Be₇B₂Se₁₀ (space group C2, monoclinic)
functional: r²SCAN
V/N: 17 Å³ per atom

K₃W₂Cl₉ (space group R32, rhombohedral)
functional: r²SCAN
V/N: 32 Å³ per atom
measured: K3W2Cl9 (P63/m): volume 25.86 Å³/atom (diffraction)

WBr₂F (space group Cmcm, orthorhombic)
functional: r²SCAN+U+rVV10
V/N: 26 Å³ per atom

Hf₃As₄P₂S₆ (space group C2/m, monoclinic)
functional: r²SCAN+rVV10
V/N: 23 Å³ per atom

CsBiF6 (space group Fm-3m)
functional: PBE0
V/N: 31 Å³ per atom
measured: CsBiF6 (R-3): volume 18.78 Å³/atom (diffraction)

NaAgFe₂O₄ (space group P6₃/mmc, hexagonal)
functional: r²SCAN+U
V/N: 12 Å³ per atom

CsHgI₂Br (space group P4/mbm, tetragonal), no spin
functional: r²SCAN+rVV10
V/N: 41 Å³ per atom

Li₄Mg₄Ge₃ (space group P3̄m1, trigonal)
functional: r²SCAN
V/N: 18 Å³ per atom